## FeCoPd (P3m1, No. 156)
MACE-MPA-0 (machine-learned potential) results
remark: without LO-TO splitting
maximum zone-center phonon frequency (no LO-TO splitting): 240 cm⁻¹

## chloromagnesite (MgCl2), +1.2% (0001) biaxial strain
PBE+D3(BJ) results
calculated energy band gap: 5.41 eV
measured: unstrained MgCl2 (R-3m): band gap 7.5 eV (estimated from Cl K X-ray emission and absorption spectra)

## Ti3MoSi2C6 (C2, No. 5), -2% (001) biaxial strain
r²SCAN results
density of states N(E) averaged over approximately EF ± 0.4 eV: 0.413 states/eV per atom
E_strained − E_unstrained: 6.639 meV atom⁻¹
direction-averaged in-plane stress σip (positive for tension): -4.397 GPa

## InAl2N3 (Cmc21, No. 36), ε_[001] = -1.5%, uniaxial
r²SCAN results
lattice constant a: 3.239 Å
unit-cell edge length b: 17.24 Å
cell length c: 5.075 Å
ρ_calc: 4.940 g/cc
average nearest-neighbor distance: 1.926 Å
minimum first-shell distance around In: 2.120 Å

## B2AlAs3 (Imm2, No. 44)
GW (G₀W₀@PBE) results
calculated energy band gap: 1.02 eV

## AgAlSn2O6 (P4/mmm, No. 123)
PBEsol results
remark: doubtful
density of states N(E) averaged over approximately EF ± 0.2 eV: 0.129 states/eV per atom

## Cd3MgZn2O6 (P31m, No. 157), +1% uniaxial deformation along [11-20], cell otherwise fixed
PBE0@PBE results
calculated energy band gap: 2.46 eV

## BAlAsBi (R3m, No. 160)
MS2 results
electron band mass: 0.07 mₑ